Calculated properties

When Cr2O2(BO3) in C2/c is calculated with PBE, the E_f is -2.06 eV per atom. We ran r2SCAN on CaPt4Zn2 in I4/mmm and found that its magnetic moment is 0.00 μB/atom. We ran r2SCAN on Li2RhGa in Fm-3m and found that its atomic volume is 12.5 Å³ per atom. As measured, Li2RhGa (F-43m) has a volume of 13.72 Å³/atom (diffraction). We ran r²SCAN+D4 on SbAs3TeS5 in P21 and found that its E_f is -0.16 eV per atom. We ran PBE on Na3TaSe4 in I-43m and found that its atomic volume is 26.7 Å³ per atom. When MnVO3 in R3c is calculated with PBE, the atomic volume is 10.0 Å³ per atom. We ran r2SCAN on CoFe3O6 in Pna21 and found that its largest site-resolved magnetic moment is 3.68 μ_B, its spontaneous magnetization is 0.00 T and its energy by which FM order is favored over the best competing order is -324 meV per magnetic atom. When hexagonal cobalt(II) oxide is calculated with HSE06, the largest site-resolved magnetic moment is 2.48 μ_B, the spontaneous magnetization is 0.00 T and the energy by which FM order is favored over the best competing order is -55 meV per magnetic atom. Experiment gives CoO (NaCl type, Fm-3m) an ordered moment of 3.8 μB (for Co, extrapolated to 0 K). We ran r²SCAN+rVV10 on RbP2N3S in P21 and found that its atomic volume is 16.6 Å³ per atom. We ran HSEsol on SrCa3S4 in Pm-3m and found that its atomic volume is 23.6 Å³ per atom. When matlockite-type gadolinium oxychloride is calculated with r²SCAN+rVV10, the atomic volume is 17.1 Å³ per atom. We ran r²SCAN+U on Ba2YFe3O8 in P4/mmm and found that its largest site-resolved magnetic moment is 3.85 μ_B, its spontaneous magnetization is 0.00 T and its energy by which FM order is favored over the best competing order is -252 meV per magnetic atom. In experiments on it, the ordered moment is 3.49 μB (for Fe, 295 K, neutron powder diffraction). When NaLu3CO3 in Pm-3m is calculated with r2SCAN, the density ρ is 9.68 g cm⁻³, the decomposition energy ΔEd (compound minus competing phases) is 24 meV/atom, the atomisation energy per atom is 6.32 eV per atom and the DOS at EF is 0.01 per eV per atom. We ran rev-vdW-DF2 on KAuTe in Pmma and found that its E_f is -0.62 eV per atom. We ran PBEsol on Cs2Rb2Al5F19 in P4/mmm (compare: mixture) and found that its electronic band gap from the PBE functional revised for solids (PBEsol) is 5.68 eV. When SrNi2O5 in P-1 is calculated with r²SCAN+U, the atomic volume is 12.0 Å³ per atom.